First-principles data

## tetragonal SrC2 in I4/mmm
PBEsol results
average volume per atom: 18.4 A^3/atom
measured: volume = 19.09 Å³/atom (diffraction)

## Pd2ZrO6 in No. 162
LDA results
hole conductivity effective mass (directional harmonic mean): 1.404 mₑ

## AlSr3O in No. 221
PET-OMAD-S (machine-learned potential) results
VRH shear modulus G: 29.08 GPa
Young's modulus (Voigt–Reuss–Hill average): 70.72 GPa
c11: 71.81 GPa
c12: 26.39 GPa
c44: 34.30 GPa
Poisson's ratio from the Hill-averaged bulk and shear moduli: 0.216

## HgCu2GeTe2SSe in No. 8, ε_[001] = +2.4%, uniaxial
HSE06 results
average volume per atom: 25.5 A^3/atom

## Mg2Si in No. 225, ε_[001] = +2.4%, uniaxial
PBEsol results
lowest zone-centre optic mode frequency (negative when imaginary): 239.4 cm⁻¹

## FeSi-type RuSi in No. 198, -2% isotropic strain within the (111) plane
GAM results
average volume per atom: 12.1 A^3/atom

## NaBiSTe in R3m
PET-OMAD-S (machine-learned potential) results
average volume per atom: 27.6 A^3/atom

## AlCuSTe in No. 9, +1% isotropic strain within the (001) plane
GW (G₀W₀@r2SCAN) results
computed lowest direct bandgap: 2.147 eV

## CuAuAgSbSe4 in No. 82
PBEsol results
computed bandgap: 0.00 eV

## AlAuYLi in No. 216
vdW-DF results
VRH shear modulus G: 35.12 GPa
Young's modulus (Voigt–Reuss–Hill average): 91.71 GPa
c11: 111.0 GPa
c12: 62.36 GPa
c44: 44.92 GPa
Poisson's ratio from the Hill-averaged bulk and shear moduli: 0.305

## Co2FeVTa2 in No. 12
WC results
average volume per atom: 12.8 A^3/atom

## W5Ru in Cmmm
PBEsol results
longitudinal wave speed c_L in a polycrystal: 5.181 km s⁻¹
transverse sound velocity v_t of the polycrystalline aggregate: 2.671 km s⁻¹
Debye temperature from elastic wave velocities: 357.9 K

## MgSr2BN3 in No. 123
r²SCAN results
computed bandgap: 0.98 eV

## ZnMgP in No. 12
SCAN results
remark: doubtful: it includes the strain energy of another functional's geometry
formation energy from the elements: -0.40 eV/atom

## Ca2LiNS in No. 123
WC results
average volume per atom: 17.2 A^3/atom

## SnGe7As8Se8 in No. 3
rVV10 results
formation energy from the elements: -0.15 eV/atom

## GaYLaGe in No. 38
MACE-MPA-0 (machine-learned potential) results
VRH shear modulus G: 36.83 GPa
Young's modulus (Voigt–Reuss–Hill average): 92.04 GPa
Poisson's ratio from the Hill-averaged bulk and shear moduli: 0.249
longitudinal wave speed c_L in a polycrystal: 4.268 km s⁻¹
transverse sound velocity v_t of the polycrystalline aggregate: 2.466 km s⁻¹
Debye temperature from elastic wave velocities: 277.4 K

## rhombohedral Sb in No. 166
vdW-DF results
remark: doubtful
mean density of states in a window of roughly ±0.4 eV centred on E_F: 0.142 states/eV per atom

## CdPb4STe4 in No. 166, ε_[1-100] = +1%, uniaxial
r²SCAN results
average volume per atom: 31.8 A^3/atom

## GaTaSc in No. 129
PET-OMat-S (machine-learned potential) results
average volume per atom: 19.7 A^3/atom

## Pt2MnMg in No. 47, at a pressure of 3 GPa
LDA (VWN) results
net magnetic moment μ: 0.00 μB per atom

## Ga2Cu2Se3Te in No. 5, applied [100]–[010] shear of +1.2%
HSE06 results
remark: without LO-TO splitting
highest optical phonon frequency at Γ: 243 cm⁻¹

## HgCdSTe in No. 160, -3.6% biaxial strain parallel to (10-10), zero out-of-plane strain
r²SCAN results
remark: without LO-TO splitting
highest optical phonon frequency at Γ: 303 cm⁻¹

## Rh7Ti in No. 225
GFN1-xTB (tight binding) results
VRH shear modulus G: 104.1 GPa
Young's modulus (Voigt–Reuss–Hill average): 262.1 GPa
c11: 288.9 GPa
c12: 127.7 GPa
c44: 123.5 GPa
Poisson's ratio from the Hill-averaged bulk and shear moduli: 0.259